In experiments on Pb2OFCl (Cmme), a = 5.729, b = 12.56, c = 5.729 Å (diffraction, on the paper's own axes). Within DFT-PBE, Pb2OFCl [Cmme] is found to have a lattice parameter a of 5.835 Å, a cell parameter along the b axis of 12.84 Å, a cell parameter along the c axis of 5.882 Å, a density of 7.308 g/cm^3, a ⟨d_NN⟩ of 2.546 Å and a minimum first-shell distance around O of 2.341 Å.
monoclinic Ba₂SrTi₃O₉ [Pm] (-1.6% biaxial strain in the (001) plane) was studied in DFT-PBE, where its lattice parameter a equals 4.000 Å, its cell parameter along the b axis equals 3.903 Å, its cell parameter along the c axis equals 12.59 Å, its density equals 5.491 g/cm^3, its ⟨d_NN⟩ equals 2.051 Å and its minimum first-shell distance around Sr equals 2.642 Å.